Calculated properties

| Formula | Symmetry | Case | Theory | Remark | Volume per atom [Å^3/atom] | lab value |
|---|---|---|---|---|---|---|
| rock-salt SnS | Fm-3m | - | DFT (LDA) | - | 22.9 | volume 24.39 Å³/atom (diffraction) |
| tetragonal perovskite BaTiO₃ | - | - | DFT-PBEsol | - | 12.8 | volume 12.86 Å³/atom (diffraction) |
| alpha-Hf | - | - | DFT-PBEsol | - | 21.5 | volume 22.35 Å³/atom (diffraction) |
| Cs2Cu2TiSe4 | P42/mcm | at 1.5 GPa | DFT-PBEsol | - | 25.3 | Cs2Cu2TiSe4 (P42/mcm) at ambient pressure: volume 27.08 Å³/atom (153 K, diffraction) |
| Ca1 Mg1 Te2 | P3m1 | +3.6% (0001) biaxial strain | PET-MAD-S 1.6 (machine-learned potential) | - | 39.6 | - |
| alpha-Sn | - | - | rev-vdW-DF2 | - | 37.4 | volume 34.19 Å³/atom (diffraction) |
| Al1 As2 Hg2 Na1 | Ibam | - | PBE+D3 | - | 24.3 | - |
| MnCoB2 | Pmn21 | -1% uniaxial strain along [100] | PET-OMat-S (machine-learned potential) | - | 8.0 | - |
| Cl4 Cu1 I2 Sr2 | I4/mmm | at 1.5 GPa | DFT-PBE | - | 31.4 | - |
| S2 Se1 Te3 Zn6 | P31m | - | r²SCAN+SOC | - | 24.5 | - |
| wurtzite GaP | - | +0.8% [112̄0] uniaxial strain | DFT-PBE | - | 21.4 | unstrained GaP (F-43m): volume 20.24 Å³/atom (diffraction) |
| La2 O6 Pb1 Ti1 | I4/m | - | MACE-MPA-0 (machine-learned potential) | - | 15.0 | - |
| Mn2 S1 Te1 | P3m1 | - | PET-OMat-S (machine-learned potential) | not the ground state | 26.6 | - |
| HfSiO4 | I41/amd | +1.2% uniaxial strain along [100] | DFT-PBE | - | 11.2 | unstrained HfSiO4 (I41/amd): volume 10.73 Å³/atom (diffraction) |
| trigonal Te | P3₁21 | - | PBE+D3(BJ) | - | 31.8 | volume 34.00 Å³/atom (diffraction) |
| Ba1 Nb2 O6 Sr1 | Fm3̄m | - | DFT-PBEsol | - | 13.3 | - |